First-principles data

Formula  Space group  Case  Method  Remark  Result  experimental value
MgSiO3  C2/m  (100) surface, 18.8 Å slab  DFT (PBE)  -  ionization energy 7.69 eV  -
MnP-type PdSi  Pnma  -  LAK  -  density of states within about 0.4 eV of the Fermi energy 0.255 states/eV per atom  -
CaBe2Ge2-type LaNi2As2  -  (100) surface, 4.2 Å slab  DFT (PBE)  doubtful: it includes the strain energy of another functional's geometry  surface energy 0.84 J/m^2  -
AlB2-type ZrB2  -  neutral Zr vacancy, cell size N_atoms = 24  DFT (LDA)  -  density of states within about 0.4 eV of the Fermi energy 0.194 states/eV per atom  -
NiBNBi  P4/nmm  sheet, 1 layer  PBE+D3(BJ)  -  ⟨dNN⟩ 1.882 angstrom; distance between the outermost atomic planes 5.173 angstrom; lattice constant a 3.620 angstrom  -
marcasite-type FeP2  Pnnm  neutral P vacancy, phosphorus-rich, 24 atoms/cell  DFT (r2SCAN)  -  E_f 3.42 eV  -
wurtzite AlAs  -  (10-10) surface, 10.5 Å slab  DFT (PBE)  -  ⟨dNN⟩ 2.442 angstrom; film thickness t from the outermost nuclear positions 8.690 angstrom; separation of the closest pair of atoms 2.376 angstrom  -
MoIrO4  P21/c  -  DFT (PBEsol)  -  density of states within about 0.4 eV of the Fermi energy 0.366 states/eV per atom; near-EF spin polarization 40.50 %  -
Hf2ZrCN2  P-3m1  (10-10) surface, 11.3 Å slab  DFT (r2SCAN)  doubtful: it includes the strain energy of another functional's geometry  surface energy 2.83 J/m^2  -
GeSi5  P-1  Sn substituting for Ge, 1 in 4  DFT (PBE)  -  substitution energy E_sub 0.58 eV  -
Ta3Nb5N8  Pm  -  DFT (PBEsol)  -  lattice constant a 5.112 angstrom; b-axis lattice constant 5.529 angstrom; lattice constant c 5.911 angstrom  -
B2NP  R3m  (11-20) surface, 8.7 Å slab  LAK  -  ionization energy 5.07 eV  -
TaNbV2Se10  Cm  -  DFT (LDA)  doubtful: it includes the strain energy of another functional's geometry  E_form -0.32 eV atom⁻¹  -
SnGeSb2Te5  Cm  (010) surface, 6.2 Å slab  DFT (PBE)  -  ionization energy 4.53 eV  -
alpha-Cr  -  substitutional Fe dopant, site fraction 1/32  PET-OMat-S (machine-learned potential)  -  substitution energy E_sub 0.46 eV  -
alpha-cristobalite SiO2  P41212  (001) surface, 7.1 Å film  DFT (PBE)  -  electron affinity χ 4.55 eV  SiO2 (amorphous): electron affinity 0.9 eV (298 K)
ZnSiCS  R3m  -  DFT (PBEsol)  without LO-TO splitting  maximum zone-center phonon frequency (no LO-TO splitting) 681 cm^-1  -
Cd2SSe  P3m1  -  DFT (PBEsol)  -  lattice constant a 4.217 angstrom; lattice constant c 13.76 angstrom  -
Cd3SSeTe  P3m1  -  hybrid DFT (HSE06)  -  calculated max. energy gap near EF 0.877 eV; calculated E_gap (HOMO-LUMO) 0.877 eV  -
HfSiO4  Cmmm  (010) surface, 13.1 Å slab  HSE06@PBE  -  ionization energy 8.48 eV  -
BiSb3Se6  Cm  neutral Sb interstitial, 30-atom cell, from the pure elements  DFT (LDA)  doubtful: it includes the strain energy of another functional's geometry  E_f 1.85 eV  -
RhCo  P-6m2  (11-20) surface, 7.8 Å slab  DFT (PBEsol)  -  workfunction 4.51 eV  -
TaNi3  Pmmn  (100) surface, 4.2 Å slab  DFT (PBE)  doubtful  density of states within about 0.2 eV of the Fermi energy 0.757 states/eV per atom  -
orthorhombic PtSi  Pnma  -  DFT (PBEsol)  -  V/N 14.8 A^3/atom  volume 14.95 Å³/atom (diffraction)